{"formula": "AlGaIn₃P₅", "sg": "Cm", "case": "at a pressure of 6 GPa", "xc": "DFT-PBEsol", "mean atomic volume [A^3/atom]": 21.6}
{"formula": "Al₂NP", "sg": "Pmn2₁", "xc": "r2SCAN+D4", "mean atomic volume [A^3/atom]": 14.5}
{"formula": "Cd₅SSe₃Te", "sg": "R3m", "case": "at a pressure of 4 GPa", "xc": "DFT-HSE06", "mean atomic volume [A^3/atom]": 27.5}
{"formula": "AgZrRuRh", "sg": "F-43m", "xc": "r2SCAN-L", "mean atomic volume [A^3/atom]": 16.5}
{"formula": "alpha-Bi₂O₅Se", "case": "+1.6% axial strain in the [001] direction", "xc": "rVV10", "mean atomic volume [A^3/atom]": 16.5, "experimental value": "unstrained Bi2O5Se (Aem2): volume 15.91 Å³/atom (293 K, diffraction)"}
{"formula": "C₂Nb₃", "sg": "P4/mbm", "xc": "DFT-HSE06", "mean atomic volume [A^3/atom]": 11.9}
{"formula": "Se₄Sr", "sg": "C2/c", "xc": "DFT-r2SCAN", "mean atomic volume [A^3/atom]": 27.4}
{"formula": "BaZnGa3", "sg": "I-4m2", "xc": "vdW-DF2", "mean atomic volume [A^3/atom]": 26.2}
{"formula": "ordered Si₀.₅Ge₀.₅", "sg": "Pmma", "case": "under biaxial strain of +1.5% in the (010) plane", "xc": "Tersoff (force field)", "mean atomic volume [A^3/atom]": 21.7}
{"formula": "OPt₃S₅", "sg": "R3", "xc": "r2SCAN+D3(BJ)", "mean atomic volume [A^3/atom]": 17.4}
{"formula": "half-Heusler AsIrTi", "xc": "DFT-PBEsol", "mean atomic volume [A^3/atom]": 16.9}
{"formula": "ordered InP₀.₅As₀.₅", "sg": "P2₁/m", "xc": "GAM", "mean atomic volume [A^3/atom]": 29.3}